[rVV10] Hf5S5Se3Te2 in Cm (remark: doubtful: the gap is so narrow that the bands may be crossed or inverted): calculated band gap = 0.07 eV
[BEEF-vdW] tetragonal LaYBC₂ in #107: calculated band gap = 0.00 eV
[BEEF-vdW] tetragonal CaRuNiSi₂(100) in #119, 4.0 Å thick: calculated band gap = 0.00 eV
[DFT (r2SCAN)] hexagonal ZrCoC in #189: calculated band gap = 0.00 eV
[hybrid DFT (HSE06)] Y6P5As in C2/m, (010) surface, 6.0 Å film: calculated band gap = 0.00 eV
[hybrid DFT (HSE06)] rhombohedral ScMoO₂ in #166: calculated band gap = 0.00 eV
[HSE06+D3(BJ)] CuAsO2 in P-1: calculated band gap = 2.43 eV
[PBEsol+DMFT] cubic Mn₃Ir(111) in #221, 8.2 Å thick: calculated band gap = 0.00 eV; vs expt.: bulk Mn3Ir (L12 (AuCu3 type), Pm-3m): band gap 0 eV (metallic, no gap)
[DFT (LDA)] tetragonal Li₂YLuS₄ in #119: calculated band gap = 1.62 eV
[DFT-PBEsol] Pb4SnSe4Te in Cm, (010) surface, 4.3 Å film: calculated band gap = 1.28 eV; vs expt.: bulk Pb4SnSe4Te (alloy, Fm-3m): band gap 0.14 eV (300 K, handbook value)
[DFT-PBEsol] Ti6CO2 in Pnnm, (001) surface, 8.9 Å film: calculated band gap = 0.00 eV
[hybrid DFT (HSE06)] Y4AgAl3 in P4/mmm, (110) surface, 12.6 Å film: calculated band gap = 0.00 eV
[hybrid DFT (HSE06)] ThCr2Si2-type SrRh₂As₂(101), 11.4 Å thick: calculated band gap = 0.00 eV
[hybrid DFT (HSE06)] tetragonal ordered Cd₀.₂Zn₀.₈O(100) in #82, 14.7 Å thick: calculated band gap = 2.10 eV
[hybrid DFT (HSE06)] Cd4S3Te in Cm, (010) surface, 4.2 Å film: calculated band gap = 3.23 eV
[HISS+SOC] SrNi₂In₂, slab cut parallel to the (001) plane, thickness t ≈ 10 Å (ordered-cell indices), Al substitution at the outermost In sites: calculated band gap = 0.00 eV